Computed values

## CdS3SeZn3 (space group R3m)
GGA-PBEsol results
remark: doubtful
static dielectric constant ε_0: 9.6

## L21 AlCo2V
AM05 results
E_form: -0.42 eV per atom

## Au3InSnBi (space group R3), +3.6% shear strain between [11-20] and [1-100]
HSE06 results
DOS within ~0.2 eV of E_F: 0.336 states/eV per atom
strain energy E_s: 0.520 meV per atom
shear stress component: 0.176 GPa

## calcium titanium boride (CaTiB4) (space group P6/mmm)
optB88-vdW results
average volume per atom: 10.2 Å^3/atom

## indium gallium aluminum antimonide (InGaAlSb3) (space group C2221)
r²SCAN results
direction-averaged hole mass m_h (harmonic mean): 0.106 m_e

## Se3TaTeW (space group Pm)
BEEF-vdW results
average volume per atom: 24.2 Å^3/atom

## Ge3PbSi3Sn (space group Pm), +1.6% biaxial strain parallel to (001)
WC results
average volume per atom: 25.6 Å^3/atom

## calcium tantalum oxide (Ca3TaO4) (space group P2/c)
HISS results
DOS within ~0.4 eV of E_F: 0.087 states/eV per atom

## calcium magnesium antimonide (CaMg2Sb2) (space group P-3m1), pressurized to 4 GPa
GGA-PBEsol results
average volume per atom: 25.7 Å^3/atom
experimental value: CaMg2Sb2 (P-3m1) at ambient pressure: volume = 28.51 Å³/atom (diffraction)

## strontium hafnium zirconium oxide (Sr2HfZrO6) (space group I4/m)
r²SCAN results
E_form: -3.62 eV per atom

## PdNi2Ga intermetallic (space group P4/mmm), -0.8% biaxial strain parallel to (110)
GGA-PBEsol results
average volume per atom: 12.1 Å^3/atom

## titanium selenide (Ti2Se) (space group P63/mmc), -2.4% biaxial strain parallel to (0001)
HSE06 results
min. optical phonon freq. at Γ (imag. as negative): 105.3 cm⁻¹

## Bi3GaSe6 (space group R3m)
PET-OMAD-S+D3(BJ) (machine-learned potential) results
average volume per atom: 24.7 Å^3/atom

## MgIr3 intermetallic (space group Imm2)
GGA-PBEsol results
K_0: 273 GPa

## barium strontium manganese oxide (BaSr2Mn2O8) (space group R3m)
GGA-PBEsol results
E_form: -2.37 eV per atom

## GeIKO6 (space group P312), under uniaxial strain of +2.4% in the [1-100] direction
GGA-PBEsol results
strain energy E_s: 3.762 meV per atom
uniaxial tensile stress (negative in compression): 3.416 GPa

## cesium indium ruthenium hydride (CsInRuH6) (space group P312)
r²SCAN results
min. optical phonon freq. at Γ (imag. as negative): 36.58 cm⁻¹
orientationally averaged electronic relative permittivity ε_r,∞: 4.222
n_avg (long-wavelength limit, mean over directions): 2.055
birefringence Δn (n_e − n_o): -0.364

## Hf2S (dihafnium sulfide) (space group P63/mmc)
PET-OMAD-S (machine-learned potential) results
average volume per atom: 18.9 Å^3/atom

## GeSi10C (space group P3m1), +1.5% biaxial strain in the (11-20) plane, other dimensions held
GFN1-xTB (tight binding) results
strain energy E_s: 4.516 meV per atom
direction-averaged in-plane stress σ_ip (positive for tension): 1.996 GPa

## Nb5Hf intermetallic (space group C2/m), under uniaxial strain of -1% in the [100] direction
HSE12s+SOC results
average volume per atom: 18.6 Å^3/atom

## sodium lithium bismuth bromide (NaLi2BiBr6) (space group R-3)
r²SCAN results
direction-averaged hole mass m_h (harmonic mean): 2.190 m_e

## Ba3Ca3SSe5 (space group Cm)
r²SCAN results
crystal density: 4.337 g/cm3
average nearest-neighbor distance: 3.044 Å
cell length a: 7.647 Å
lattice constant b: 13.24 Å
c-axis lattice parameter: 7.688 Å
cell angle beta (conventional cell): 109.4 degrees

## AsIn5P4 (space group Imm2)
r²SCAN results
cell length a: 4.206 Å
lattice constant b: 21.03 Å
c-axis lattice parameter: 5.943 Å
crystal density: 4.883 g/cm3
average nearest-neighbor distance: 2.565 Å

## MgCuInSn intermetallic (space group P3m1)
r²SCAN results
ρ(300 K): 14.6 micro-ohm cm